Simulation summary

K₂NaH₂IO₆·4H₂O (P1̄, no. 2) by r2SCAN+rVV10 => average volume per atom 10.0 Å³/atom; vs measured: volume = 10.39 Å³/atom (diffraction)
Sc₀.₇In₁.₃Si₂O₇ (C2/m, no. 12), random substitutional alloy by r²SCAN => average volume per atom 11.8 Å³/atom
O₆Sr₂TaY (I4/m, no. 87) by r²SCAN => average volume per atom 14.1 Å³/atom; vs measured: O6Sr2TaY (P21/c): volume = 14.04 Å³/atom (293 K, diffraction)
AuEuIn₂ (Cmcm, no. 63) by r²SCAN => average volume per atom 24.5 Å³/atom; vs measured: volume = 24.37 Å³/atom (diffraction)
Si₀.₅Ge₀.₅ (Fd3̄m, no. 227), random substitutional alloy by r²SCAN => average volume per atom 21.4 Å³/atom
Nb₁.₁₆₇V₃.₈₃₃Se₄ (I4/m, no. 87), random substitutional alloy by r²SCAN => average volume per atom 18.6 Å³/atom
BNi₆Si₂ (P6̄2m, no. 189) by r²SCAN => average volume per atom 10.0 Å³/atom; vs measured: volume = 10.38 Å³/atom (diffraction)
La₀.₅Lu₁.₅O₃ (Ia3̄, no. 206), random substitutional alloy by r²SCAN => average volume per atom 14.9 Å³/atom
GaP0.491As0.509 (F-43m), random alloy by r²SCAN => average volume per atom 21.5 Å³/atom
B₀.₉₆₉Fe₀.₀₃₁As (F4̄3m, no. 216), random substitutional alloy by r²SCAN => average volume per atom 13.8 Å³/atom
WNi6Ga (P4/mmm) by r²SCAN => average volume per atom 11.3 Å³/atom
Pb₀.₆₃₃Zn₀.₃₆₇Te (Fm3̄m, no. 225), random substitutional alloy by r2SCAN+rVV10 (remark: The cell didn't keep the structure that is given, since its atoms moved up to 1.5 Å from their sites, so its values are those of a distorted form) => average volume per atom 32.6 Å³/atom
LaIn₀.₃₇₅Sc₀.₆₂₅O₃ (Pnma, no. 62), random substitutional alloy by r²SCAN => average volume per atom 13.6 Å³/atom
Ag2ZnSiTe4 (I-4) by r2SCAN+rVV10 => average volume per atom 29.3 Å³/atom
Ge₀.₆₂₅Zn₀.₃₇₅Se (Pnma, no. 62), random substitutional alloy by r2SCAN+rVV10 (remark: The cell didn't keep the structure that is given, since its atoms moved up to 1.7 Å from their sites and it was strained by 10%, so its values are those of a distorted form; The semilocal gap was 0.05 eV narrower at other k-points than at the end members' valleys, so the gap is too wide by about that) => average volume per atom 24.1 Å³/atom
AlCuSe₄Zn₂ (I4̄2m, no. 121) by r²SCAN => average volume per atom 22.2 Å³/atom
ZnGe₀.₁₂₅Si₀.₈₇₅P₂ (I4̄2d, no. 122), random substitutional alloy by r²SCAN => average volume per atom 19.0 Å³/atom
Pb₀.₉₃₃Sn₀.₀₆₇Se (Fm3̄m, no. 225), random substitutional alloy by r2SCAN+rVV10 => average volume per atom 28.8 Å³/atom
ZnSn₀.₂₅Ge₀.₇₅As₂ (I4̄2d, no. 122), random substitutional alloy by r2SCAN+rVV10 => average volume per atom 22.9 Å³/atom
Ca₂NiO₆Ru (C2/m, no. 12) by r²SCAN => average volume per atom 11.0 Å³/atom
stannite-type Ag₂FeS₄Sn by r²SCAN => average volume per atom 22.9 Å³/atom; vs measured: volume = 22.57 Å³/atom (diffraction)
Ga₂O₆Sr₃ (I4/mmm, no. 139) by r²SCAN => average volume per atom 13.6 Å³/atom
SrBi₁.₅Sb₀.₅O₆ (P3̄1m, no. 162), random substitutional alloy by r²SCAN => average volume per atom 15.7 Å³/atom
MnSc2S4 (Fd-3m) by r²SCAN => average volume per atom 21.3 Å³/atom; vs measured: volume = 21.30 Å³/atom (diffraction)
Pt₃Ge₀.₅Ga₀.₅ (I4/mcm, no. 140), random substitutional alloy by r²SCAN (remark: The cell didn't keep the structure that is given, since the atoms of one kind of site moved 0.10 Å together, so its values are those of a distorted form) => average volume per atom 15.1 Å³/atom
O₉Ti₅ (P1, no. 1) by r2SCAN+U => average volume per atom 10.7 Å³/atom; vs measured: volume = 10.55 Å³/atom (diffraction)
AgGa₀.₂₃₃In₀.₇₆₇O₂ (R3̄m, no. 166), random substitutional alloy by r²SCAN => average volume per atom 14.1 Å³/atom
Zn₀.₈₆₇Pd₀.₁₃₃S (F4̄3m, no. 216), random substitutional alloy by r²SCAN => average volume per atom 19.4 Å³/atom
CaSn₀.₅Zr₀.₅O₃ (Pnma, no. 62), random substitutional alloy by r²SCAN => average volume per atom 12.6 Å³/atom
C₅H₃CoN₈NaO₂ (C2/c, no. 15) by r2SCAN+rVV10 => average volume per atom 11.5 Å³/atom; vs measured: volume = 12.08 Å³/atom (293 K, diffraction)
Al₄U (Imma, no. 74) by r²SCAN => average volume per atom 19.0 Å³/atom
Ta₀.₂₃₈Nb₀.₇₆₂Te₂ (C2/m, no. 12), random substitutional alloy by r2SCAN+rVV10 => average volume per atom 26.7 Å³/atom